SrAl2Si2O8 (C2/c): theory against experiment

### Bulk modulus
| source | value | notes |
|---|---|---|
| DFT (r2SCAN) | 91 GPa | calculated |
| r2SCAN+rVV10 | 92 GPa | calculated |
| measured | 84 GPa | monoclinic feldspar, single crystal, single-crystal XRD in diamond-anvil cell |

### Density
| source | value | notes |
|---|---|---|
| DFT (r2SCAN) | 3.07 g/cm³ | calculated |
| r2SCAN+rVV10 | 3.1 g/cm³ | calculated |
| measured | 3.08 g/cm³ | monocelsian |